Task: estimate the AMSET (on HSE06's bands) result for 2H-WTe2.
Answer: electron mobility (μe) in the PD 947.9 cm²/Vs and hole mobility in the photodiode 1117.6 cm²/Vs

Q: What does DFT (r2SCAN) give for CuCo4S8 (space group F-43m)?
A: The theoretical density is 4.49 g/cc, the energy relative to the most stable decomposition products is 64 meV atom⁻¹, the cohesive energy (E_coh) is 4.00 eV/atom and the DOS at EF is 0.66 per eV per atom.

Task: estimate the r2SCAN, harmonic result for CsCl-type RhZn.
Answer: r2SCAN-calculated lowest optical vibrational frequency at Γ (minus sign for imaginary modes) 228 cm-1, frequency of the top phonon branch at Γ at the r2SCAN level, ignoring LO-TO splitting 228 cm-1, lowest cell-doubling phonon frequency (r2SCAN, negative if imaginary) 65 cm-1, softest unstable phonon frequency calculated with the r2SCAN functional (negative, or 0 if there is none) 0 cm-1, ω_max (r2SCAN) 256 cm-1 and average phonon frequency (r2SCAN) 169 cm-1

Q: What does DFT (r2SCAN) give for Co3Si (space group P63/mmc)?
A: The bulk modulus B0 is 216 GPa.

Task: estimate the hybrid DFT (HSE06) result for MgIn2S4 (space group Imma).
Answer: calculated band-gap energy 1.98 eV

Task: estimate the Boltzmann equation in PET-MAD, on a structure that the potential relaxed and DFT didn't result for CuPt-ordered Ga0.5Al0.5As (space group R3m) (temperature: 300).
Answer: wave-like tunneling fraction of κL at 300 K from the Boltzmann transport equation with a machine learning potential 0.19 %, proportion of heat-carrying phonon scattering due to 4-phonon interactions at 300 K (Peierls-Boltzmann equation, machine-learning force field) 11.5 %, phonon mean-free-path at a normalised accumulated thermal conductivity of 0.5 at 300 K (Peierls–Boltzmann equation, ML interatomic potential) 188.4 nm, aa component of the lattice thermal conductivity tensor at 300 K (phonon Boltzmann equation, ML interatomic potential) 42.25 W/(m·K), lattice contribution to the thermal conductivity along b at 300 K (Boltzmann transport, ML interatomic potential) 42.25 W/(m·K) and lattice thermal conductivity along the c axis at 300 K (BTE, MLIP) 35.17 W/(m·K)
In experiments on Ga0.5Al0.5As (alloy, F-43m), the thermal conductivity is 11 W/(m K) (alloy).

Q: What does hybrid DFT (HSE06) give for TlGaSe2 (space group I4/mcm)?
A: The calculated band-gap energy is 1.03 eV.
Experiment gives TlGaSe2 (C2/c) a band gap of 1.93 eV.

Task: estimate the DFT (r2SCAN) result for PtCdBi (space group F-43m).
Answer: formation energy from the elements -0.31 eV/atom

Q: What does r2SCAN+rVV10 give for ZnTe (space group F-43m) (temperature: 300)?
A: The phonon thermal conductivity κph in the direction where it is highest, from the Boltzmann equation with r2SCAN at 300 K is 20.56 W/(m·K), the Tr(κL)/3 of the isotopically pure material at 300 K (BTE, r2SCAN functional) is 21.50 W/(m·K), the relative weight of four-phonon processes in the scattering of heat-conducting phonons at 300 K from r2SCAN with van der Waals interactions is 26.8 %, the phonon mean free path at 50% cumulative lattice thermal conductivity at 300 K (BTE, r2SCAN) is 457.7 nm, the lattice thermal conductivity along the a axis at 300 K from the Boltzmann transport equation with r2SCAN is 20.56 W/(m·K) and the lattice thermal cond. κ_latt ∥ b (T = 300 K, r2SCAN, Boltzmann eq.) is 20.56 W/(m·K).
Experimentally, it has a thermal conductivity of 18 W/(m K) (300 K).

Q: What does DFT (r2SCAN) give for TiSn9O20 (space group C2/m)?
A: The phonon thermal conductivity κph in the direction where it is highest, from the Boltzmann equation with r2SCAN at 300 K is 28.08 W/(m·K).

Q: What does DFT (r2SCAN) give for FeCo4Al3 (space group P4/mmm) (remark: the magnetic order is undecided)?
A: The largest atom-resolved magnetic moment is 3.03 Bohr magnetons, the μ0M is 0.70 T, the magnitude of the spin polarisation P at the Fermi energy is 45 % and the min(E_non-FM) − EFM is 0.0 meV per magnetic atom.

Q: What does DFT (r2SCAN) give for MnRu (space group Pm-3m)?
A: The V/N is 13.4 Å3/atom.

Q: What does r2SCAN+rVV10 give for Rb4PbP2Se8 (space group Ibam)?
A: The magnetization M is 0.00 μ_B/atom.

Task: estimate the DFT (r2SCAN) result for Sc4SbTe4 (space group C2/m).
Answer: formation energy from the elements -1.37 eV/atom

Task: estimate the hybrid DFT (HSE06) result for CaV3O5 (space group Cmcm).
Answer: calculated band-gap energy 0.75 eV

Q: What does DFT (r2SCAN) give for Cu4MnTe4 (space group C2/m)?
A: The formation energy from the elements is -0.15 eV/atom.